[DFT (PBEsol)] Sr2Sb2O5 (C2/m): E_f = -1.9 eV/atom
[MACE-MPA-0 (machine-learned potential)] ordered Hg0.8Mg0.2S (R-3m): average volume per atom = 21 Å³ per atom
[r²SCAN+D3(BJ)] Hf2SnPtSe8 (P2/m): lowest zone-centre optic mode frequency (negative when imaginary) = -57.12 1/cm
[PET-OMat-S (machine-learned potential)] Lu8Si5C (I-4): average volume per atom = 21 Å³ per atom
[r2SCAN meta-GGA] MgHgSn2P4 (I-4), uniaxially strained by +0.8% along [001]: average volume per atom = 25 Å³ per atom
[r2SCAN meta-GGA] Ba2SrLa3Ca6 (I4mm), biaxial ε∥ = +3%, (110) plane: length of lattice vector a = 6.214 Å, lattice parameter c = 29.57 Å, theoretical density = 2.970 g/cm³, average nearest-neighbor distance = 3.874 Å, shortest center-to-vertex distance in the Ca coordination polyhedron = 3.718 Å, maximum distance from Ca to its first-shell neighbors = 4.693 Å
[PET-OMat-S (machine-learned potential)] Sc3GaAlN5 (R3m), uniaxially strained by +1.5% along [0001]: strain energy per atom = 2.290 meV atom⁻¹, uniaxial stress (tension positive) = 3.765 GPa
[DFT-LDA] hexagonal diamond silicon: average volume per atom = 20 Å³ per atom; vs expt.: Si (Fd-3m): volume = 20.02 Å³/atom (diffraction)
[r2SCAN meta-GGA] TaW5 (Cmmm): bulk modulus B0 = 300 GPa
[rVV10] AgO2F6 (P-1), at 1 GPa: net spin moment = 0.1 μB per atom
[r2SCAN meta-GGA] Co4Ti3Fe (Im-3m), keeping the Co4Mn3Fe lattice (remark: without LO-TO splitting): highest Γ-point phonon frequency = 380 1/cm
[r2SCAN meta-GGA] InGa3PBi3 (Pmm2) (remark: without LO-TO splitting): highest Γ-point phonon frequency = 286 1/cm
[HSE06 hybrid DFT] FeOsRhGe (F-43m) (remark: without LO-TO splitting): highest Γ-point phonon frequency = 244 1/cm
[PET-MAD-S 1.6 (machine-learned potential)] CdRh2O4 (Fd-3m): average volume per atom = 12 Å³ per atom
[r2SCAN meta-GGA] NbZn2Ag (P4/mmm), keeping the NbAu2Ag lattice: basal-plane ρλ = 11.39 10⁻¹⁶ Ω m², ρ × λ parallel to the c axis = 17.38 10⁻¹⁶ Ω m²
[HSE06 hybrid DFT] cesium strontium bromide (CsSrBr3) (Pnma): calculated smallest direct gap = 5.504 eV
[DFT-LDA] Fe6Pt4NiPd (I4/mmm): net spin moment = 1.6 μB per atom
[r2SCAN meta-GGA] CdSiF6 (R-3): me* = 0.60 mₑ
[r2SCAN meta-GGA] RbTaSI2Cl2 (C2): me* = 2.18 mₑ
[OFR2] ZrS (Cmcm): average volume per atom = 17 Å³ per atom; vs expt.: ZrS (P4/nmm): volume = 19.88 Å³/atom (diffraction)
[DFT (PBEsol)] SnSi5 (P3m1): E_f = 0.1 eV/atom
[DFT-LDA] MnRu2Sb (Fm-3m): net spin moment = 1.0 μB per atom
[DFT-LDA] Cd2SPo (I-42d): bulk modulus B0 = 58 GPa
[MACE-MPA-0 (machine-learned potential)] SrSn2TeS2 (C2): average volume per atom = 29 Å³ per atom